Simulation summary

| Crystal | Symmetry | System | Theory | Remark | Total magnetic moment per atom [μ_B/atom] | experiment |
|---|---|---|---|---|---|---|
| Mn3SnN | R-3m | +0.8% biaxial strain in the (0001) plane | optB88-vdW | - | 0.00 | unstrained Mn3SnN (perovskite, Pm-3m): saturation moment per atom 0.396 μB (ferromagnetic, per Mn atom) |
| orthorhombic CoFe2Rh | Cmmm | +1.5% (100) biaxial strain | PBE | - | 2.14 | - |
| orthorhombic CoFeNiPt | Pmmm | +2.4% (010) biaxial strain | PW91 | - | 1.44 | unstrained Fe0.25Co0.25Ni0.25Pt0.25 (alloy, Fm-3m): saturation moment per atom 1.464 μB (magnetization isotherm at 50 K) |
| cubic Co3Fe | Pm-3m | - | PBE | - | 1.80 | - |
| monoclinic Ge4Ni2O14Sr3 | C2 | - | r2SCAN | - | 0.09 | - |
| SSeV | - | ultrathin sheet, cell parameters taken from MoSSe | PBE | - | 0.32 | - |
| trigonal MoSSe3V | P3m1 | -1% (0001) biaxial strain | r2SCAN+rVV10 | - | 0.15 | - |
| trigonal Li2MnN2 | P-3m1 | +0.75% axial strain in the [1-100] direction | LAK | - | 0.60 | - |
| tetragonal CuGdInO4 | I4mm | at 6 gigapascals | LAK | - | 1.01 | - |
| tetragonal Co2Fe2Ni | I4mm | - | revTPSS | - | 1.88 | - |
| tetragonal AgCoCu3 | I4mm | +0.8% (001) biaxial strain | PBEsol | - | 0.32 | - |
| rhombohedral BiO6ScTi2 | R3 | - | PBE | - | 0.20 | - |
| rhombohedral AlCo | R-3m | +2% (0001) biaxial strain | PBE | - | 0.35 | - |
| Pb2TiRuO6 | I4/m | +0.8% uniaxial strain along [001] | r2SCAN | - | 0.20 | - |
| Cu2Cr6B4O17 | Cm | - | r2SCAN | - | 0.00 | - |
| TaNi3 | I4/mmm | on the lattice of TaPd3 | WC | - | 0.00 | - |
| hexagonal BiS4V | P-6m2 | -2.4% axial strain in the [1-100] direction | LDA | - | 0.11 | - |
| monoclinic CaFe2O12Si4 | C2 | - | optB88-vdW | not the ground state | 0.53 | - |
| C14 Mn2Zr | P63/mmc | AFM, alternating (11-20) planes | LDA | - | 0.00 | - |
| monoclinic S8Sn3V | P2/m | - | r2SCAN | - | 0.08 | - |
| monoclinic Fe2O5Rb4 | C2/c | - | PBE+U | - | 0.00 | - |
| monoclinic Co2LiO8P2 | C2 | - | PBE+U | - | 0.00 | - |
| L11 CuNi | R-3m | -1.2% (0001) biaxial strain | LDA | doubtful | 0.00 | - |
| cubic Ba2O6RuTa | Fm-3m | - | r2SCAN+rVV10 | - | 0.10 | - |
| rhombohedral Ni3O6S | R3 | - | r2SCAN | not the ground state | 0.60 | - |
| tetragonal Cl4CuK2 | P4/mmm | cell parameters taken from K2PdCl4 | r2SCAN+rVV10 | - | 0.14 | - |
| tetragonal CdCoO3 | P4/mmm | at 8 gigapascals | revTPSS | - | 0.46 | - |
| MnAl2O4 spinel | Fd-3m | - | PBEsol | not the ground state | 0.71 | - |
| Co6AsP | C2 | -1.5% biaxial strain in the (010) plane, other dimensions held | PBEsol | - | 0.68 | - |
| monoclinic O4VW | P21/c | -0.8% (010) biaxial strain | PBE | - | 0.36 | - |
| cubic F6KNaV | F-43m | +2% (001) biaxial strain | rSCAN | - | 0.11 | - |
| MnP-type AsFe | - | +0.75% (100) biaxial strain | PBE | - | 0.00 | - |